CsSnAlF6 (space group P1) / HSE06 / calculated lowest direct band-gap energy E_dir: 6.149 eV
K2H2S (space group C2/c) / PBEsol+SOC / calculated lowest direct band-gap energy E_dir: 3.818 eV
Ca2 Li1 N1 Se1 (space group P4/mmm), at the lattice parameters of LiCa2NTe / HSE06 / calculated lowest direct band-gap energy E_dir: 1.888 eV
ordered Si1.5Ge0.5C3 (space group Cm), under biaxial strain of +1.5% in the (100) plane, other dimensions fixed / RS-DDH / calculated lowest direct band-gap energy E_dir: 1.746 eV
P1 Rb3 Se4 (space group I-43m), at the lattice parameters of Rb3SbSe4 / HSE06 / calculated lowest direct band-gap energy E_dir: 3.083 eV
Cd5 S1 Se5 Zn1 (space group R3) / HSE06 / calculated lowest direct band-gap energy E_dir: 1.756 eV
YInS3 (yttrium indium sulfide) (space group Cmc21), at the lattice parameters of ScInS3 / rVV10 / calculated lowest direct band-gap energy E_dir: 1.659 eV
Pb3 Se1 Sn2 Te4 (space group R-3m), under biaxial strain of +1.6% in the (11-20) plane, other dimensions fixed / HSE06 / calculated lowest direct band-gap energy E_dir: 0.755 eV / strain-induced change in total energy: 5.300 meV per atom / average in-plane normal stress (+ tensile, − compressive): 1.569 GPa
chalcopyrite AgGaSe2 (space group I-42d), +2.4% uniaxial strain along [110] / LDA / calculated lowest direct band-gap energy E_dir: 0.225 eV [measured: unstrained AgGaSe2 (chalcopyrite, I-42d): band gap 1.83 eV (300 K)]
Ge2Bi2S5 (space group P-3m1) / HISS+SOC / calculated lowest direct band-gap energy E_dir: 0.815 eV
MgTlAsCl6 (space group P312), on the lattice of MgTlSbCl6 / LDA (remark: doubtful: it relaxed to a cell whose proportions differ from the given one's by over 8%) / calculated lowest direct band-gap energy E_dir: 3.003 eV
tetragonal strontium acetylide (space group I4/mmm), under biaxial strain of +2.4% in the (110) plane / AM05 / calculated lowest direct band-gap energy E_dir: 2.266 eV
BaCaZnAs2 (barium calcium zinc arsenide) (space group Cmc21) / Hartree-Fock / calculated lowest direct band-gap energy E_dir: 6.452 eV
Ag2 I4 Se1 (space group I4/m) / r²SCANh / calculated lowest direct band-gap energy E_dir: 2.278 eV
ordered W0.5Mo0.5Se2 (space group Cm) / HSE06+D3 / calculated lowest direct band-gap energy E_dir: 1.853 eV [measured: W0.5Mo0.5Se2 (alloy, P63/mmc): smallest direct gap 1.56 eV (optical absorption at room temperature)]
Ba2 O7 Sb2 (space group Imma) / DD-RSH-CAM / calculated lowest direct band-gap energy E_dir: 4.871 eV